{"compound": "rhombohedral Hg₂Mg₅S₄Se₃", "space_group": "R3m", "method": "MS1", "computed band gap [eV]": 0.55}
{"compound": "trigonal ordered Si₀.₅Sn₀.₅", "space_group": "P3̄m1", "system": "-1% uniaxial strain along [11-20]", "method": "GW (G0W0 from r²SCAN)", "remark": "doubtful", "computed band gap [eV]": 0.69}
{"compound": "TaMoW4", "space_group": "C2/m", "method": "PET-MAD-S 1.6 (machine-learned potential)", "bulk modulus [GPa]": 211}
{"compound": "Ni9Al2Si", "space_group": "P4/mmm", "system": "at 3 GPa", "method": "MACE-MPA-0 (machine-learned potential)", "volume [Å³ per atom]": 10.9}
{"compound": "LaAs2O4I", "space_group": "P4/mmm", "method": "PBEsol", "volume [Å³ per atom]": 16.1}
{"compound": "monoclinic Y₂Cr₂C₃", "space_group": "C2/m", "method": "HSEsol", "computed band gap [eV]": 0.00}
{"compound": "tetragonal MgZrPd₂", "space_group": "I4̄m2", "method": "r²SCAN-L", "remark": "doubtful: it includes the strain energy of another functional's geometry", "energy relative to the P4/mmm order [meV/atom]": 25.29}
{"compound": "alpha-KrF₂", "space_group": "I4/mmm", "system": "at 1 GPa", "method": "r²SCAN+rVV10", "mean electron mass [electron masses]": 0.97}
{"compound": "monoclinic InSb₂Se₄", "space_group": "Cm", "system": "R3m order", "method": "optB88-vdW", "remark": "doubtful: it includes the strain energy of another functional's geometry", "energy relative to the C2/m order with 40% unlike pairs [meV/atom]": 23.05}
{"compound": "W2MoS4Te2", "space_group": "Cm", "system": "-1% uniaxial strain along [010]", "method": "rev-vdW-DF2", "volume [Å³ per atom]": 20.3}
{"compound": "orthorhombic Ti₂TaCo", "space_group": "Ama2", "method": "RPA@r²SCAN", "energy of formation [eV per atom]": -0.08}
{"compound": "delafossite CuGaO2", "space_group": "R-3m", "lab value": "volume 11.32 Å³/atom (diffraction)", "method": "HSE06", "volume [Å³ per atom]": 11.0}
{"compound": "orthorhombic PtPdCdIn", "space_group": "Pmmm", "method": "r²SCAN+rVV10", "computed band gap [eV]": 0.00}
{"compound": "InAl3Se4", "space_group": "P63mc", "method": "PBEsol+D3(BJ)", "hole mass (harmonic mean over directions) [m_e]": 0.354}
{"compound": "tetragonal FeV₂InN", "space_group": "P4/mmm", "method": "PET-OMat-S (machine-learned potential)", "elastic constant C44 [GPa]": 83.40, "Poisson's ratio (Hill average)": 0.301, "longitudinal speed of sound in a polycrystal [km/s]": 5.642, "transverse speed of sound in a polycrystal [km/s]": 3.011, "elastic Debye temperature [K]": 429.4}
{"compound": "MgSn2O3", "space_group": "P3m1", "system": "on the lattice of MgZn2O3", "method": "HSE06", "remark": "doubtful: a control may not isolate what it is meant to, or may not be quite as described", "computed band gap [eV]": 0.00}
{"compound": "tetragonal BaPd₂Sb₂", "space_group": "I4/mmm", "system": "+3.6% uniaxial strain along [100], other dimensions held", "method": "SCAN", "computed band gap [eV]": 0.00}
{"compound": "orthorhombic YNiPb₂", "space_group": "Cmcm", "method": "r2SCAN", "density [g/cm³]": 9.683, "mean distance to the nearest neighbour [Å]": 2.703, "lattice constant a [Å]": 4.386, "lattice constant b [Å]": 18.38, "lattice constant c [Å]": 4.783, "mean distance from the Pb site to its first shell of neighbours [Å]": 2.692}
{"compound": "tetragonal Ta₄Os", "space_group": "I4/m", "method": "PET-OMat-S (machine-learned potential)", "shear modulus (Hill average) [GPa]": 82.91, "Young's modulus (Hill average) [GPa]": 221.8, "elastic constant C11 [GPa]": 322.3, "elastic constant C12 [GPa]": 166.1, "elastic constant C13 [GPa]": 183.7, "elastic constant C33 [GPa]": 345.4}
{"compound": "tetragonal CdTiO₃", "space_group": "I4/mcm", "lab value": "CdTiO3 (phase not stated): band gap 2.8 eV", "method": "WC", "computed band gap [eV]": 1.71}
{"compound": "Mn2CuAu3", "space_group": "Cmmm", "method": "PET-OMat-S (machine-learned potential)", "remark": "doubtful: it relaxed to a cell whose proportions differ from the given one's by over 8%", "bulk modulus [GPa]": 121}
{"compound": "tetragonal Co₃Pt₅", "space_group": "P4/mmm", "method": "EAM (force field)", "elastic constant C44 [GPa]": 99.18, "Poisson's ratio (Hill average)": 0.370, "longitudinal speed of sound in a polycrystal [km/s]": 4.416, "transverse speed of sound in a polycrystal [km/s]": 2.008, "elastic Debye temperature [K]": 283.6}
{"compound": "cubic Cs₂InCrI₆", "space_group": "Fm3̄m", "method": "MVS", "remark": "not the ground state", "net moment [μB per atom]": 0.30}
{"compound": "cubic LiTiRhGe", "space_group": "F4̄3m", "method": "PBEsol", "energy of formation [eV per atom]": -0.76}